First-principles data

formula	symmetry	system	experimental value	functional	remark	result
Si5GeSn4	I-4m2	-	-	SCAN	-	calculated band gap 0.46 eV
KMnSe2	I-4m2	-	-	SCAN	-	magnetic moment 1.00 μB/atom
SrCaS2	R-3m	+3% biaxial strain in the (10-10) plane	-	GGA-PBEsol	-	energy relative to the unstrained cell 14.42 meV/atom; mean in-plane stress, positive in tension 3.054 GPa
NaPbH	P2_1/m	-	-	HSE	-	calculated band gap 0.00 eV
La4Te2Se2H3F	Cm	-	-	HSE	-	mean distance from H to its 3 nearest neighbours 2.409 Å; mean distance from F to its 3 nearest neighbours 2.423 Å
BiIn	P4/mmm	-	-	r²SCAN	-	density of states within about 0.2 eV of the Fermi level 0.536 states/eV per atom; mean Fermi velocity 9.843 10⁵ m/s
2H-molybdenum(IV) telluride	P6_3/mmc	+1% uniaxial strain along [11-20], other dimensions held	unstrained MoTe2 (P63/mmc): highest zone-centre phonon 290 cm⁻¹ (micro-Raman)	r2SCAN+rVV10	without LO-TO splitting	highest zone-center phonon 291 cm-1
Ti2Co2Ag	Immm	-	-	r²SCAN	doubtful; without LO-TO splitting	highest zone-center phonon 333 cm-1
KPS3	Immm	-	-	GGA-PBEsol	-	volume 25.4 Å³/atom
Ti2AlC MAX phase	-	-	resistivity 36 μΩ cm (211 MAX phase, 300 K)	r²SCAN	-	resistivity at 300 K 11.2 μΩ cm
PtTa2S4Se2	C2/m	-	-	r²SCAN	doubtful: it includes the strain energy of another functional's geometry	formation energy -0.94 eV/atom
PtSi2	Fm-3m	-	-	r²SCAN	-	resistivity at 300 K 21.8 μΩ cm
BaInSi2Ge	Imm2	-	-	r²SCAN	-	density of states within about 0.2 eV of the Fermi level 0.325 states/eV per atom; Drude plasma energy (mean over directions) 4.630 eV; resistivity times mean free path, ρλ (mean over directions) 18.38 10⁻¹⁶ Ω m²
Tl3IBr2	Immm	-	-	GGA-PBEsol	doubtful	hole mass (harmonic mean over directions) 0.331 m_e
CdZn3O4	P-4m2	+1% uniaxial strain along [001]	-	MACE-MPA-0 (machine-learned potential)	-	energy relative to the unstrained cell 0.218 meV/atom; uniaxial stress, positive in tension 0.529 GPa
NaAg2InCl6	R3	-4.5% biaxial strain in the (0001) plane	-	MACE-MPA-0 (machine-learned potential)	-	energy relative to the unstrained cell 13.39 meV/atom; mean in-plane stress, positive in tension -1.819 GPa
In5Sn	Cmmm	-	-	PET-OMAD-S (machine-learned potential)	-	formation energy 0.00 eV/atom
InSbF6	C2/m	+0.75% shear strain between [100] and [010]	-	GGA-PBEsol	-	mean electronic relative permittivity 2.787; long-wavelength refractive index (mean over directions) 1.669
In4Ga2As3Sb3	P3m1	-1% uniaxial strain along [1-100]	-	r²SCAN	-	mean transverse strain 0.258 %
LaAuZnAs2	P3m1	-	-	PET-OMat-S (machine-learned potential)	doubtful: the cell is unstable against strain in DFT	elastic constant C11 121.2 GPa; elastic constant C12 42.12 GPa; elastic constant C13 26.37 GPa; elastic constant C33 91.09 GPa; elastic constant C44 -4.73 GPa
rock salt tin monotelluride	Fm-3m	+3% uniaxial strain along [110]	unstrained SnTe (Fm-3m): volume 31.55 Å³/atom (diffraction)	r²SCAN	-	volume 32.7 Å³/atom
AlB2-type zirconium boride	P6/mmm	+0.5% biaxial strain in the (10-10) plane	unstrained ZrB2 (P6/mmm): volume 10.18 Å³/atom (diffraction)	MACE-MPA-0 (machine-learned potential)	-	volume 10.5 Å³/atom
2H-tungsten(IV) selenide	-	-	a = 3.28, c = 12.98 Å (hexagonal), density 9.32 g/cm³	r2SCAN+D3(BJ)	-	lattice constant a 3.299 Å; lattice constant c 13.07 Å; density 9.209 g/cm³; mean distance to the nearest neighbour 2.530 Å; shortest distance from Se to its first shell of neighbours 2.530 Å; longest distance from Se to its first shell of neighbours 2.530 Å
PdAg	Fddd	-	-	vdW-DF3-opt1	-	volume 15.8 Å³/atom